Computed values

1. Sc₃Ag₂Ga₄ [C2/m]: DFT-PBEsol bulk modulus B0 93 GPa
2. Pd₂AuTe₆ [P-31m]: PET-OMAD-S (machine-learned potential) bulk modulus B0 73 GPa
3. Au5Ag6Cu [Immm]: EAM (force field) bulk modulus B0 138 GPa
4. Ta₅W₄Ru [P4/mmm]: DFT-PBEsol bulk modulus B0 268 GPa
5. Zr₆Co₄AgAu [I4/mmm]: MACE-MPA-0 (machine-learned potential) bulk modulus B0 121 GPa
6. LaCoNiGa₅ [Imm2]: PET-OMat-S (machine-learned potential) bulk modulus B0 86 GPa
7. In4Al3P5Sb2 [Cm]: DFT-PBEsol bulk modulus B0 64 GPa
8. chalcopyrite silver indium sulfide: DFT-PBEsol bulk modulus B0 63 GPa; vs lab value: bulk modulus 54.1 GPa (chalcopyrite)
9. alpha-Y₂NCl₃: MACE-MPA-0 (machine-learned potential) bulk modulus B0 50 GPa
10. Co₄Se₄Br₃Cl [P1]: rVV10 (remark: doubtful: it relaxed to a cell whose proportions differ from the given one's by over 8%) bulk modulus B0 39 GPa
11. Hg₄ZnCd₅S₆Te₄ [Cm]: Stillinger-Weber (force field) bulk modulus B0 56 GPa
12. VGaO3 [Cmcm]: MACE-MPA-0 (machine-learned potential) (remark: not the ground state) bulk modulus B0 158 GPa
13. Cd₂HgZn₅S₈ [Cm]: PET-OMat-S (machine-learned potential) bulk modulus B0 61 GPa
14. Ti2NbZn [I4/mmm]: DFT-PBEsol bulk modulus B0 136 GPa
15. Ta₂Nb₃Ge [Cmmm]: PET-OMat-S (machine-learned potential) bulk modulus B0 171 GPa
16. PdPt2AgO6 [Cmmm]: MACE-MPA-0 (machine-learned potential) bulk modulus B0 150 GPa
17. ordered Ta₂W₂.₅Mo₀.₅ [P4/mmm]: DFT-PBEsol bulk modulus B0 272 GPa
18. VPd3 [P63/mmc]: SevenNet-l3i5 (machine-learned potential) bulk modulus B0 170 GPa; vs lab value: VPd3 (I4/mmm): bulk modulus 180.3 GPa (ultrasonic sound velocities at 10 MHz)
19. TiV₅ [P2/m]: DFT-r2SCAN bulk modulus B0 172 GPa
20. HfMoCN [P31m]: DFT-HSE06 bulk modulus B0 266 GPa
21. ScZrRuCo [F-43m]: DFT-PBEsol bulk modulus B0 165 GPa
22. Hf₂TiNi [P4/mmm]: DFT-PBEsol bulk modulus B0 134 GPa
23. MgLa3Al [Cmcm]: PET-OMat-S (machine-learned potential) bulk modulus B0 33 GPa
24. ordered Hf₀.₅Zr₀.₅O [P321]: DFT-PBEsol bulk modulus B0 221 GPa
25. Ca₂TiPb₃O₁₀ [P-1]: MACE-MPA-0+D3(BJ) (machine-learned potential) bulk modulus B0 105 GPa
26. MnCo₈ [I4/mmm]: DFT-PBEsol bulk modulus B0 192 GPa
27. Ti₂ZnSn [I4/mmm]: DFT-PBEsol bulk modulus B0 121 GPa
28. ordered Sr₀.₈Ca₀.₂O [I4/m]: rigid-ion Morse (force field) bulk modulus B0 82 GPa
29. Cs₂Na₂SeTe [P4mm]: PET-OMat-S (machine-learned potential) bulk modulus B0 15 GPa
30. NaLiPdZnO₄ [P2/m]: DFT-PBEsol bulk modulus B0 109 GPa
31. Hf₃Cu [P4/mmm]: DFT-PBEsol bulk modulus B0 124 GPa
32. MgAg₂TiS₄ [I-4]: DFT-PBEsol bulk modulus B0 65 GPa